{"compound": "In3PAs2", "space_group": "P-3m1", "method": "DFT-PBEsol", "cell parameter a [angstrom]": 3.943, "c-axis length [angstrom]": 9.719}
{"compound": "Mg2STe", "space_group": "I-42d", "method": "DFT-HSE06", "cell parameter a [angstrom]": 6.074, "c-axis length [angstrom]": 11.99, "D_calc [g/cm^3]": 3.127, "mean NN distance [angstrom]": 2.552, "min. internuclear distance [angstrom]": 2.475}
{"compound": "MgVI4", "space_group": "R-3m", "method": "r²SCAN+D3(BJ)", "cell parameter a [angstrom]": 4.116, "c-axis length [angstrom]": 40.94}
{"compound": "BaLa2ZnO5", "space_group": "I4/mcm", "system": "substitutional Au on the Zn site (Au_{Zn}), 1 in 4", "method": "DFT-r2SCAN", "cell parameter a [angstrom]": 6.933, "c-axis length [angstrom]": 11.74, "average of the 4 shortest interatomic distances from the doping site [angstrom]": 2.157, "ΔV/V (per-atom volumes) [%]": 2.156}
{"compound": "Sr3Mg2", "space_group": "P4/mbm", "method": "DFT-r2SCAN", "remark": "doubtful: the k-mesh, or the interpolation on it, may be too coarse", "cell parameter a [angstrom]": 9.211, "c-axis length [angstrom]": 5.036}
{"compound": "Rh4Al", "space_group": "I4/m", "method": "DFT-r2SCAN", "cell parameter a [angstrom]": 5.980, "c-axis length [angstrom]": 3.827}
{"compound": "Ti3C2Si", "space_group": "P63/mmc", "system": "Ge substituting for C, 1 in 16", "method": "DFT-r2SCAN", "cell parameter a [angstrom]": 3.101, "c-axis length [angstrom]": 17.75, "average of the 6 shortest interatomic distances from the doping site [angstrom]": 2.333, "ΔV/V (per-atom volumes) [%]": 2.591}
{"compound": "Nb6Zn7", "space_group": "R-3m", "system": "W substituting for Nb (15-fold site), 1 in 24", "method": "DFT-r2SCAN", "cell parameter a [angstrom]": 5.042, "c-axis length [angstrom]": 27.23, "average of the 15 shortest interatomic distances from the doping site [angstrom]": 2.981, "ΔV/V (per-atom volumes) [%]": -0.423}
{"compound": "Sr3GeO", "space_group": "Pnma", "method": "DFT-r2SCAN", "cell parameter a [angstrom]": 7.155, "lattice parameter b [angstrom]": 10.11, "c-axis length [angstrom]": 7.131, "experimental value": "a = 7.15, b = 10.1, c = 7.13 Å (X-ray diffraction, on the paper's own axes)"}
{"compound": "Ca5Sn2Sb", "space_group": "Fmmm", "system": "substitutional In on the Sn site (In_{Sn}), 1 in 8", "method": "DFT-r2SCAN", "cell parameter a [angstrom]": 11.58, "lattice parameter b [angstrom]": 11.58, "c-axis length [angstrom]": 14.97, "average of the 9 shortest interatomic distances from the doping site [angstrom]": 3.192, "ΔV/V (per-atom volumes) [%]": 0.332}
{"compound": "NbRuPt2", "space_group": "P4/mmm", "system": "substitutional Mo on the Ru site (Mo_{Ru}), 1 in 8", "method": "DFT-PBEsol", "cell parameter a [angstrom]": 3.848, "c-axis length [angstrom]": 4.040, "average of the 12 shortest interatomic distances from the doping site [angstrom]": 2.772, "ΔV/V (per-atom volumes) [%]": 0.362}
{"compound": "Nb5Rh", "space_group": "P2/m", "method": "DFT-r2SCAN", "cell parameter a [angstrom]": 4.602, "lattice parameter b [angstrom]": 3.270, "c-axis length [angstrom]": 7.224, "D_calc [g/cm^3]": 9.140, "mean NN distance [angstrom]": 2.781, "average distance between Rh and its 8 nearest neighbours [angstrom]": 2.802}